CaYPd6 (space group P-6m2), neutral Pd vacancy (site 1 of 2), 24-atom cell, from the pure elements
functional: PBEsol
formation energy: 1.2 eV

Cs$_2$PbCl$_6$ (cesium hexachloroplumbate(IV)) (space group P$\bar{3}$m1), (10$\bar{1}$0) facet, 6.3 Å thick film
functional: PBEsol
electron affinity: 4.7 eV

TlMnAlF$_6$ (space group P312), neutral H interstitial defect (H$_{\mathrm{i}}$), calculated in a cell of 27 atoms
functional: r2SCAN+rVV10
net spin moment of the cell: 14 μB
largest spin moment on one atom: 4.429 μB

LiCd$_2$AlSe$_4$ (space group I$\bar{4}$)
functional: r2SCAN+rVV10
calculated widest gap near the Fermi level: 2.212 eV
calculated gap between filled and empty levels: 2.212 eV

TaMoN (space group P4/nmm), Cr at the Mo position (Cr$_{\mathrm{Mo}}$), substituted fraction x = 1/8
functional: HSE06
density of states within about 0.4 eV of the Fermi level: 0.229 states/eV per atom

Sc$_2$ZrCoCu$_2$Al$_3$ (space group Amm2)
functional: HSE06
density of states within about 0.2 eV of the Fermi level: 0.687 states/eV per atom

Ca$_3$Cu$_2$Zn$_2$Sb$_4$ (space group P$\bar{3}$m1), neutral Zn-on-Cu antisite (Zn$_{\mathrm{Cu}}$), 44-atom host supercell, chemical potentials taken from the elemental phases
functional: r2SCAN+D3(BJ)
formation energy: 0.6 eV

Ti$_2$Se (space group C2/m), (100) facet, 6.9 Å thick film
functional: mBEEF
work function: 4.1 eV

VNi (space group P4/mmm), (110) facet, 7.0 Å thick film
functional: r2SCAN
density of states within about 0.2 eV of the Fermi level: 1.409 states/eV per atom

Pt$_2$Ni$_3$Al$_5$ (space group P4/mmm), (110) facet, 8.3 Å thick film
functional: HSE06
density of states within about 0.2 eV of the Fermi level: 0.307 states/eV per atom

Sr$_3$Sc$_2$Cu$_2$O$_5$Se$_2$ (space group I4/mmm), S at the Se position (S$_{\mathrm{Se}}$), substituted fraction x = 1/4
functional: HSE06
remark: doubtful: it includes the strain energy of another functional's geometry
substitution energy: 0.0 eV

VCo3 (space group R-3m), (0001) surface, 19.9 Å film
functional: PBEsol
remark: doubtful
density of states within about 0.2 eV of the Fermi level: 0.906 states/eV per atom
spin polarisation near the Fermi level: -20.52 %
largest spin moment on one atom: 1.214 μB

Ni3Ag3Sn2 (space group R-3m)
functional: MACE-MPA-0 (machine-learned potential)
shear modulus (Hill average): 14.09 GPa
Young's modulus (Hill average): 39.72 GPa
elastic constant C11: 160.4 GPa
elastic constant C12: 117.2 GPa
elastic constant C13: 49.75 GPa
elastic constant C33: 57.27 GPa

TeSe$_2$ (space group R$\bar{3}$m), freestanding sheet, 3L
functional: HSE06+D3
ionization energy: 5.8 eV

hexagonal MnFeP
functional: HISS
density of states within about 0.4 eV of the Fermi level: 0.198 states/eV per atom
spin polarisation near the Fermi level: 60.44 %
largest spin moment on one atom: 3.811 μB
lab value: MnFeP (Pnma): ordered moment = 2.6 μB (for Mn)

Cd$_3$SnS$_4$ (space group P4/mmm), neutral Sn-on-Cd antisite (Sn$_{\mathrm{Cd}}$) (site 2 of 2), calculated in a cell of 32 atoms
functional: PBEsol
density of states within about 0.4 eV of the Fermi level: 0.157 states/eV per atom

GeTiSe$_3$ (space group R$\bar{3}$), freestanding sheet, 2L
functional: HSE06
calculated band gap: 0.7 eV

TaNb4CN4 (space group I4mm), neutral N vacancy (site 3 of 4), 50-atom cell
functional: r2SCAN+SOC
remark: doubtful: the average over energy may be far from the value at the Fermi level itself, and can even change the other way
density of states within about 0.4 eV of the Fermi level: 0.348 states/eV per atom

α-tin (space group Fd$\bar{3}$m), (311) facet, film thickness: 9.9 Å, termination: H
functional: PBEsol+D3(BJ)
ionization energy: 4.8 eV

K2AgCuTe2 (space group No. 187), Ra dopant on a K site (RaK), substitution level 1/8
functional: HSE06
remark: doubtful: it includes the strain energy of another functional's geometry
substitution energy: 0.3 eV

Ga4P3As (space group R3m), neutral Ga vacancy (site 5 of 8), 48-atom cell
functional: PBEsol
remark: doubtful
net spin moment of the cell: 0.117 μB
largest spin moment on one atom: 0.020 μB

Y$_3$AsS$_2$ (space group Immm)
functional: r2SCAN
calculated band gap: 0.0 eV

CaO$_4$Cl$_2$, neutral vacancy on the Cl sublattice (V$_{\mathrm{Cl}}$) in a sheet, 28-atom host supercell, chemical potentials taken from the elemental phases
functional: optB88-vdW
formation energy: 0.8 eV

RhGa4 (space group P-421c), (001) surface, 9.7 Å film
functional: optB88-vdW
remark: doubtful
density of states within about 0.2 eV of the Fermi level: 0.286 states/eV per atom

Mg3Pt2PdGa3 (space group P31m), neutral Pt vacancy, 27-atom cell
functional: PBEsol
density of states within about 0.4 eV of the Fermi level: 0.340 states/eV per atom

Ti$_5$Ir$_3$ (space group P6$_3$/mcm), neutral N interstitial defect (N$_{\mathrm{i}}$), calculated in a cell of 32 atoms
functional: PBEsol
density of states within about 0.4 eV of the Fermi level: 1.018 states/eV per atom

Pt$_5$Al (space group Cmmm), Ni at the Pt position (Ni$_{\mathrm{Pt}}$) (site 1 of 3), substituted fraction x = 1/30
functional: r2SCAN
density of states within about 0.4 eV of the Fermi level: 0.655 states/eV per atom
spin polarisation near the Fermi level: -4.76 %
net spin moment of the cell: 2.067 μB
largest spin moment on one atom: 0.944 μB

Ca3MgN (space group Pm-3m), Fe substituting for Mg, 1 in 8
functional: vdW-DF-cx
remark: doubtful: it includes the strain energy of another functional's geometry
substitution energy: 2.3 eV

NaSrBi, (10$\bar{1}$0)-cut slab, ≈7-Å-thick layer, indices in the ordered crystal's lattice basis
functional: HSE06
ionization energy: 3.3 eV

triclinic copper tungstate
functional: PBE0-1/3
remark: not the ground state
calculated gap between filled and empty levels: 4.856 eV
largest spin moment on one atom: 0.821 μB
lab value: ordered moment = 0.67 μB (triclinic cuproscheelite, for Cu)

IrPt$_8$ (space group I4/mmm), (100) facet, 8.3 Å thick film
functional: WC
density of states within about 0.2 eV of the Fermi level: 1.943 states/eV per atom

ScTi$_2$N$_2$ (space group Immm), (010) facet, 6.2 Å thick film
functional: MS1
remark: doubtful: it includes the strain energy of another functional's geometry
surface energy: 1.8 J/m2